DFT results

Within GGA-PBEsol, NiVTe4 (P2_1/m) is found to have a volume of 23.8 Å³/atom.
When unstrained Ba3SrNb2O9 (P63/mmc) is measured, the volume is 16.33 Å³/atom (diffraction). Ba3SrNb2O9 (P-3m1) (uniaxial strain ∥ [0001]: +1%) was studied in GGA-PBEsol, where its volume equals 15.6 Å³/atom.
Experimentally, unstrained CuInO2 (R-3m) has a volume of 13.60 Å³/atom (diffraction). 2H-CuInO2 (P6_3/mmc) (ε_biax = +2.4% in the (0001) plane) was studied in PET-OMAD-S+D3(BJ) (machine-learned potential), where its volume equals 13.8 Å³/atom.
Within MACE-MPA-0 (machine-learned potential), In4P2AsSb (P-4m2) (at 2 GPa) is found to have a volume of 28.6 Å³/atom.
Ga3N2As (I-4m2) (ε_biax = -4.5% in the (100) plane) was studied in GGA-PBE, where its volume equals 14.3 Å³/atom.
Ti3MoN2 (Imm2) (uniaxial strain ∥ [010]: -1.5%) was studied in PET-OMAD-S (machine-learned potential), where its volume equals 12.0 Å³/atom.
Within MACE-MPA-0 (machine-learned potential), HfZr2O6 (I4/mmm) is found to have a volume of 11.3 Å³/atom.
Within EAM (force field), Fe2Co2Pd (I4mm) (ε_biax = +1.5% in the (100) plane) is found to have a volume of 12.1 Å³/atom.
Within PW91, Si2GeSn (Pmm2) is found to have a volume of 24.7 Å³/atom.
Within LDA, Cd4ZnO5 (R-3m) is found to have a volume of 12.0 Å³/atom.
Within LDA, InGa5As5Sb (P3m1) (ε_biax = -2.4% in the (0001) plane) is found to have a volume of 23.0 Å³/atom.
Within PET-OMAD-S (machine-learned potential), TiSiO4 (Cmmm) is found to have a volume of 9.1 Å³/atom.